zircon-type BNbO$_4$ / PBE0@PBE / calculated VBM–CBM gap 5.4 eV
Mg$_2$CdZn$_2$O$_5$ in R3m, no. 160, neutral point defect V$_\text{Zn}$ (site 1 of 2), 30-atom cell, chemical potentials of the pure elements / SevenNet-0 (machine-learned potential) / ΔE$_f$ 5.3 eV
Cd$_2$ZnTe$_3$ in Pm, no. 6 / Stillinger-Weber (force field) / Θ$_D$ (elastic) 196.2 K
Pb2SeTe in R-3m, (11-20) surface, 6.6 Å film / LDA / workfunction 4.7 eV
trigonal selenium, neutral point defect H$_\text{i}$, 27-atom supercell at +3% equibiaxial strain parallel to (0001), pure elements as reservoirs / r2SCAN+D3(BJ)-ATM (remark: doubtful: it includes the strain energy of another functional's geometry) / ΔE$_f$ 0.9 eV
BeCd2HgSe4 in Pm / HSE06@PBE / calculated VBM–CBM gap 1.1 eV
indium arsenide, (110)-oriented film, about 11 Å thick, with antimony in place of the outermost arsenic / SCAN / electron affinity 4.0 eV
GaAl$_3$Sb$_3$As in Pm, no. 6 / r²SCAN / formation energy from the elements -0.3 eV atom⁻¹
GaAl2N3 in Cm, neutral N vacancy (site 6 of 6), 24-atom cell / LDA (remark: doubtful) / net magnetic moment of the simulation cell (spin only) 0.260 μ_B / largest single-site spin moment (m$_{max}$) 0.051 μ_B
WMoSe2Te2 in P3m1, neutral Se vacancy (next to 3 Mo), 24-atom cell / rev-vdW-DF2 / average outward displacement of the defect's nearest neighbors -0.046 Å / largest displacement magnitude among host-lattice atoms 0.057 Å
famatinite Cu3SbS4 in I-42m, Sn substituting for Sb, 1 in 4 / PBEsol / mean density of states in a window of roughly ±0.4 eV centred on E$_F$ 0.319 states/eV per atom
HfZrTi$_2$Si$_3$Ge in Pm, no. 6 / SCAN / calculated VBM–CBM gap 0.0 eV
rutile tin dioxide in P4$_2$/mnm, no. 136, (001) surface plane, 4.9 Å thick / PET-MAD-S 1.6 (machine-learned potential) / specific surface energy 2.3 J m-2
InSbSe$_3$ in R3m, no. 160 / PET-OMAD-S+D3(BJ) (machine-learned potential) / formation energy from the elements -0.4 eV atom⁻¹
In$_3$Ga$_2$P$_2$As$_3$ in R3m, no. 160 / PET-OMat-S (machine-learned potential) (remark: without LO-TO splitting) / ω$_{max}$(Γ) 316 1/cm
AgCuIn$_4$ in I422, no. 97, neutral point defect V$_\text{Cu}$, 24 atoms per supercell / r²SCAN / mean density of states in a window of roughly ±0.4 eV centred on E$_F$ 0.398 states/eV per atom
In$_2$Ga$_3$As$_5$ in Imm2, no. 44, (100) surface plane, 4.2 Å thick / PBE / mean nearest-neighbour (NN) spacing 2.485 Å / geometric slab thickness excluding atomic radii 3.103 Å / shortest nearest-neighbor distance 2.437 Å
TaW$_3$Si$_8$ in Pmmm, no. 47, neutral point defect V$_\text{Si}$ (next to 5 Si, 1 Ta and 4 W), 24 atoms per supercell / PBE / mean density of states in a window of roughly ±0.4 eV centred on E$_F$ 0.323 states/eV per atom
W$_3$Au in Fm$\bar{3}$m, no. 225 / WC / calculated VBM–CBM gap 0.0 eV
hexagonal cadmium selenide / PBEsol / calculated largest eigenvalue gap in the neighborhood of the Fermi level 0.525 eV / calculated energy separation between the highest filled and lowest empty states 0.525 eV [experiment: band gap 1.7 eV (bulk)]
Bi3SbSe6, neutral Se vacancy (site 2 of 6) in a sheet, 20-atom cell / LDA (remark: doubtful) / electron affinity 4.9 eV
Ni$_6$In$_2$BiSb in P2, no. 3 / LDA / mean density of states in a window of roughly ±0.4 eV centred on E$_F$ 0.602 states/eV per atom
RbKCl2 in R-3m, (11-20) surface, 6.8 Å film / PBE0@PBE / electron affinity 0.9 eV
SnBi$_4$Te$_7$ in P$\bar{3}$m1, no. 164, neutral point defect Bi$_\text{Te}$ (site 1 of 4), 36 atoms per supercell / rev-vdW-DF2 / calculated largest eigenvalue gap in the neighborhood of the Fermi level 0.304 eV / calculated energy separation between the highest filled and lowest empty states 0.000 eV
Cs$_2$FI in P4/mbm, no. 127, (100) surface plane, 17.4 Å thick / vdW-DF-C09 / ionisation energy 2.9 eV
antiferrodistortive strontium titanate / r²SCAN / average volume per atom 12 Å^3/atom [experiment: volume 11.84 Å³/atom (diffraction)]
Li$_3$In in I4/mmm, no. 139, (100) surface plane, 4.2 Å thick / r²SCAN / calculated VBM–CBM gap 0.0 eV
Hf$_3$Zr$_2$N$_5$ in C2/m, no. 12, point defect Sn$_\text{Zr}$, site fraction 1/6 / PET-OMat-S (machine-learned potential) / substitutional energy 6.1 eV
HInO$_2$ in Pmn2$_1$, no. 31, (100) surface plane, 10.0 Å thick / PBE+D3 / electron affinity 5.0 eV
Si$_5$GeN$_8$ in I$\bar{4}$, no. 82 / r²SCAN / average volume per atom 10 Å^3/atom
ScVSi$_4$ in F222, no. 22 / PBEsol / lattice parameter a 4.795 Å / b 8.231 Å / lattice parameter c 8.563 Å / density ρ 4.093 g/cm^3 / mean nearest-neighbour (NN) spacing 2.537 Å / shortest nearest-neighbor distance 2.526 Å
GaAlO3 in R3c, (11-20) surface, 7.3 Å film / HSE06@PBE / electron affinity 4.4 eV